DFT results

According to r²SCAN, B6Fe12La in R-3m has a maximum atomic magnetic moment μ_max of 2.58 Bohr magnetons, a saturation magnetisation μ_0M_s of 1.48 T, a modulus of the electron spin polarization P(EF) of 33 % and an energy gain of the FM state over the most stable alternative spin configuration of 81 meV per magnetic atom. Experiment gives B6Fe12La (R-3m) an ordered moment of 0.43 μB (for Fe, neutron diffraction).